Calculated properties

Experiment gives undoped MgMoO4 (C2/m) a band gap of 4.97 eV (single crystal, optical absorption edge). We ran DSH on Zr substituting for Mg in wolframite-type MgMoO4 (space group P2/c) (1 in 4) (remark: doubtful) and found that its theoretical largest E<sub>g</sub> near the Fermi energy is 2.176 eV.
When a neutral Te-on-Cd antisite defect (Te<sub>Cd</sub>) (site 5 of 7) in Cd<sub>7</sub>STe<sub>6</sub> (space group R3m, No. 160) (cell size N<sub>atoms</sub> = 42) is calculated with r²SCAN+rVV10, the theoretical largest E<sub>g</sub> near the Fermi energy is 0.864 eV and the theoretical HOMO-LUMO gap is 0.864 eV.
When a neutral S vacancy in Li2SO4 (space group Cmcm) (42-atom cell) is calculated with r2SCAN, the theoretical largest E<sub>g</sub> near the Fermi energy is 3.756 eV and the theoretical HOMO-LUMO gap is 3.756 eV.
When Au-site Ag (Ag<sub>Au</sub>) in AuCs<sub>4</sub>H<sub>3</sub> (space group Pmmm, No. 47) (1 in every 4 substituted) is calculated with B3PW91, the theoretical largest E<sub>g</sub> near the Fermi energy is 2.468 eV and the theoretical HOMO-LUMO gap is 2.468 eV.
We ran r2SCAN on SnSb<sub>2</sub>Te<sub>4</sub> (space group R-3m, No. 166) and found that its theoretical largest E<sub>g</sub> near the Fermi energy is 0.397 eV and its theoretical HOMO-LUMO gap is 0.397 eV.
When a neutral Mg-on-Mn antisite defect (Mg<sub>Mn</sub>) in MnMgC<sub>2</sub>O<sub>6</sub> (space group R-3, No. 148) (cell size N<sub>atoms</sub> = 40) is calculated with B1WC, the theoretical largest E<sub>g</sub> near the Fermi energy is 4.959 eV, the theoretical HOMO-LUMO gap is 4.959 eV, the M<sub>tot</sub> per cell is 15 μ_B and the maximum atom-resolved spin moment is 4.589 μ_B.
When N-site O (O<sub>N</sub>) (site 3 of 3) in ordered In<sub>0.6</sub>Ga<sub>0.4</sub>N (space group Imm2, No. 44) (1 in every 15 substituted) is calculated with HSE06, the theoretical largest E<sub>g</sub> near the Fermi energy is 0.823 eV and the theoretical HOMO-LUMO gap is 0.000 eV.
When a neutral Se-on-S antisite defect (Se<sub>S</sub>) (site 4 of 6) in Zn<sub>6</sub>MgS<sub>6</sub>Se (space group R3m, No. 160) (cell size N<sub>atoms</sub> = 42) is calculated with HSE06, the theoretical largest E<sub>g</sub> near the Fermi energy is 2.801 eV and the theoretical HOMO-LUMO gap is 2.801 eV.
When As-site Sb (Sb<sub>As</sub>) (site 1 of 2) in Ga<sub>3</sub>P<sub>2</sub>As (space group R3, No. 146) (1 in every 4 substituted) is calculated with GW (G0W0@r²SCAN), the theoretical largest E<sub>g</sub> near the Fermi energy is 1.716 eV and the theoretical HOMO-LUMO gap is 1.716 eV.
When CuRb<sub>2</sub>F<sub>5</sub> (space group P4/mmm, No. 123) is calculated with HISS (remark: doubtful), the theoretical largest E<sub>g</sub> near the Fermi energy is 4.544 eV.
We ran MS1 on a neutral Ar interstitial (Ar<sub>i</sub>) in HfBa<sub>6</sub>O<sub>8</sub> (space group Fm-3m, No. 225) (cell size N<sub>atoms</sub> = 30) and found that its theoretical largest E<sub>g</sub> near the Fermi energy is 3.030 eV and its theoretical HOMO-LUMO gap is 3.030 eV.
As measured, undoped PbHfO3 (perovskite, Pbam) has a band gap of 3.4 eV (optical measurement). When Pb-site Al (Al<sub>Pb</sub>) in PbHfO<sub>3</sub> (lead hafnate) (space group R3c, No. 161) (1 in every 6 substituted) is calculated with RS-DDH, the theoretical largest E<sub>g</sub> near the Fermi energy is 2.284 eV, the theoretical HOMO-LUMO gap is 1.408 eV, the M<sub>tot</sub> per cell is 1 μ_B and the maximum atom-resolved spin moment is 0.245 μ_B.